DFT results

Experimentally, Al3Zr (phase not stated) has a work function of 3.31 eV (1400 K, approximate). GGA-PBEsol gives the (100) surface plane of D023 Al3Zr (6.0 Å thin film) a work function of 4.36 eV. r²SCAN gives the (110) surface plane of Ir2Sc3Mg in P4/mmm (8.8 Å thin film) a work function of 3.72 eV. mBEEF predicts that the (11-20) surface of Hf2C in R-3m (6.5 Å film) has a work function of 3.32 eV. GGA-PBEsol gives neutral V_{Se} (site 4 of 8) in a sheet of SnTaZr2Se8 (simulation box of 36 atoms) (remark: doubtful) a work function of 5.12 eV. r²SCAN gives the (010) surface plane of Mo2W2Ta3 in P-1 (11.9 Å thin film) a work function of 4.15 eV. GAM gives the (100) surface plane of In3Ni in P4_2/mnm (6.8 Å thin film) a work function of 3.98 eV. LDA gives the (11-20) surface plane of CuNiBa2 in R3m (8.6 Å thin film) a work function of 1.62 eV. HSE predicts that the (100) surface plane of CuCaBaO3 in C2/m (6.2 Å thin film) (remark: doubtful) has a work function of 1.90 eV. vdW-DF3-opt2 predicts that the (110) surface plane of BSi2P in I-42d (12.3 Å thin film) has a work function of 4.97 eV. HSE gives the (110) surface plane of AgPdY2 in P4/mmm (9.9 Å thin film) a work function of 3.11 eV. GGA-PBEsol predicts that a film, in (110) orientation, of CdLu (~13 Å thick, outermost Cd replaced by Pd) has a work function of 3.44 eV. r²SCAN gives the (001) surface plane of Nb3Ta8 in C2/m (10.9 Å thin film) a work function of 3.75 eV. GGA-PBEsol predicts that a film, in (100) orientation, of Au5Ni (~13 Å slab cut parallel to {100} of the tetragonal parent structure, with Zn occupying the outermost Au sites) has a work function of 4.19 eV. Measurements on Y2C (R-3m) find a work function of 2.9 eV (polycrystal, photoelectron spectroscopy). r²SCAN predicts that the (11-20) surface plane of Y2C electride (10.7 Å thin film) has a work function of 2.76 eV. mBEEF gives the (110) surface plane of La5Se4S in I4/mmm (12.0 Å thin film) a work function of 2.39 eV. GGA-PBEsol gives the (110) surface plane of Sn2Au2CuAg in Cmme (5.3 Å thin film) a work function of 4.53 eV. PBEsol+SOC gives a film, in (110) orientation, of AlOs (~11 Å thick) a work function of 4.97 eV. HSE gives the (100) surface of Ce2Pd2Pb in P4/mbm (7.8 Å film) a work function of 2.77 eV. HSE predicts that the (10-10) surface plane of Ni7Ti5 in P-3m1 (8.2 Å thin film) has a work function of 4.03 eV. MGGAC gives a (100) film of HfWO4 (about 10 Å thick ({110} on the underlying tetragonal axes), with Se for the outermost O) a work function of 5.53 eV. HISS predicts that the (001) surface plane of AuCo8 in I4/mmm (5.3 Å thin film) (remark: doubtful: the run may have ended in a false, metastable or unconverged electronic or spin state) has a work function of 4.23 eV. MGGAC predicts that the (101) surface plane of MnTa4 in I4/m (8.6 Å thin film) has a work function of 3.61 eV. LDA gives a 2D sheet of SnWS4 in Pmmn (N = 4 layers) a work function of 6.06 eV. HSE predicts that the (100) surface of La2Ir2Cu in Immm (4.3 Å film) has a work function of 2.46 eV.